[r²SCAN] rhombohedral NiMoGe4 [#166]: DOS within ~0.2 eV of E_F = 0.390 states/eV per atom
[GGA-PBEsol] antiperovskite Sc3BIn [#221]: cell volume per atom = 20.0 Å³ per atom [measured: volume = 18.96 Å³/atom (diffraction)]
[GGA-PBE] CoIrAl5 [Cm] (remark: doubtful: it includes the strain energy of another functional's geometry): formation energy = -0.32 eV/atom
[PBE+U] MnIO4 [Pnma]: highest spin moment of any atom = 3.920 Bohr magnetons
[PBE+D3] zinc blende SiC, (111) in-plane biaxial strain of +1.5%: hole eff. mass (directional harmonic avg.) = 0.500 m_0, E(ε) − E(0) = 7.531 meV per atom, mean in-plane normal stress in the tension-positive convention = 8.266 GPa [measured: unstrained SiC (3C, F-43m): hole mass = 0.45 m_e]
[MACE-MPA-0 (machine-learned potential)] hcp Cd [P63/mmc], +1% biaxial strain in the (0001) plane: minimum optical phonon frequency ω_min at the Γ point (imaginary modes negative) = 31.49 cm-1
[MACE-MPA-0 (machine-learned potential)] rhombohedral Mo6NaSe8 [#148], (10-10) in-plane biaxial strain of +3%: E(ε) − E(0) = 7.842 meV per atom, mean in-plane normal stress in the tension-positive convention = 1.832 GPa
[rev-vdW-DF2] CuBiNF [P3m1]: calculated electronic band gap = 0.49 eV
[GGA-PBEsol] CoNi2Si6 [P-3m1], -1.5% biaxial strain in the (0001) plane: DOS within ~0.2 eV of E_F = 0.147 states/eV per atom, E(ε) − E(0) = 6.655 meV per atom, mean in-plane normal stress in the tension-positive convention = -6.124 GPa
[r²SCAN] trigonal Al5InP6 [#156] (remark: doubtful: it includes the strain energy of another functional's geometry): formation energy = -0.66 eV/atom
[PBE+D3(BJ)] ice VIII (H2O) [I41/amd], +5.4% shear strain between [110] and [001]: electron band mass = 0.46 m_0
[GGA-PBEsol] orthorhombic ordered Hf0.25Zr0.5Ti0.25O2 [#21], +3% biaxial strain in (001), no Poisson relaxation: calculated electronic band gap = 2.88 eV